First-principles data

Q: What does PBEsol give for the (001) facet of rock-salt LaSb (Fm-3m) (9.7 Å film) (remark: doubtful)?
A: The average DOS within approximately ±0.2 eV of the Fermi level is 0.100 states/eV per atom.

Task: estimate the RPBE result for WMoGeSi3 (Amm2) (remark: doubtful).
Answer: average DOS within approximately ±0.2 eV of the Fermi level 0.097 states/eV per atom

Q: What does PBEsol give for ThCu2Ge2 (I4/mmm)?
A: The average DOS within approximately ±0.2 eV of the Fermi level is 0.367 states/eV per atom.

Q: What does PBEsol give for the (001) facet of Ag2In5 (C2/m) (14.2 Å film)?
A: The average DOS within approximately ±0.2 eV of the Fermi level is 0.441 states/eV per atom.

Q: What does LDA give for the (10-10) surface of Mg10CdPb (P-62m) (9.5 Å film) (remark: doubtful)?
A: The average DOS within approximately ±0.2 eV of the Fermi level is 0.328 states/eV per atom.

Task: estimate the vdW-DF-C09 result for the (110) facet of L10 NiPt (9.5 Å film).
Answer: average DOS within approximately ±0.2 eV of the Fermi level 1.631 states/eV per atom, spin polarization near the Fermi level -48.93 % and maximum atom-resolved spin moment 0.741 μ_B

Q: What does LDA give for a sheet of WTeSe (Pm) (2 layers) (remark: doubtful)?
A: The average DOS within approximately ±0.2 eV of the Fermi level is 0.152 states/eV per atom.

Task: estimate the r2SCAN result for the (110) facet of MgAgSb (F-43m) (11.4 Å film).
Answer: average DOS within approximately ±0.2 eV of the Fermi level 0.134 states/eV per atom

Q: What does PBE give for the (111) surface of fluorite-type CoSi2 (Fm-3m) (9.3 Å film)?
A: The average DOS within approximately ±0.2 eV of the Fermi level is 0.715 states/eV per atom.

Task: estimate the PBE result for the (11-20) facet of δ-WN (4.3 Å film).
Answer: average DOS within approximately ±0.2 eV of the Fermi level 0.659 states/eV per atom

Task: estimate the rVV10 result for TaVC2 (P4/mmm).
Answer: average DOS within approximately ±0.2 eV of the Fermi level 0.517 states/eV per atom and average vF 5.079 10⁵ m/s

Q: What does PBEsol give for the (11-20) facet of CoCuAl3 (P3m1) (4.0 Å film)?
A: The average DOS within approximately ±0.2 eV of the Fermi level is 0.775 states/eV per atom.

Task: estimate the r2SCAN+rVV10 result for B2 RuTi (Pm-3m).
Answer: average DOS within approximately ±0.2 eV of the Fermi level 0.221 states/eV per atom and average vF 7.398 10⁵ m/s

Task: estimate the PBEsol result for NaMnP (P4/nmm).
Answer: average DOS within approximately ±0.2 eV of the Fermi level 0.525 states/eV per atom, spin polarization near the Fermi level -35.40 % and maximum atom-resolved spin moment 1.302 μ_B
In experiments on NaMnP (P4/nmm), the ordered moment is 3.63 μB (for Mn, at 15 K, by neutron diffraction).

Task: estimate the PBEsol result for a (111) film of Fe (about 12 Å thick).
Answer: average DOS within approximately ±0.2 eV of the Fermi level 1.214 states/eV per atom, spin polarization near the Fermi level 18.46 % and maximum atom-resolved spin moment 2.733 μ_B

Q: What does rev-vdW-DF2 give for AgP2VSe6 (C2) (remark: doubtful: the cell's symmetry or starting geometry may have kept it from a lower structure)?
A: The average DOS within approximately ±0.2 eV of the Fermi level is 0.495 states/eV per atom and the spin polarization near the Fermi level is 99.93 %.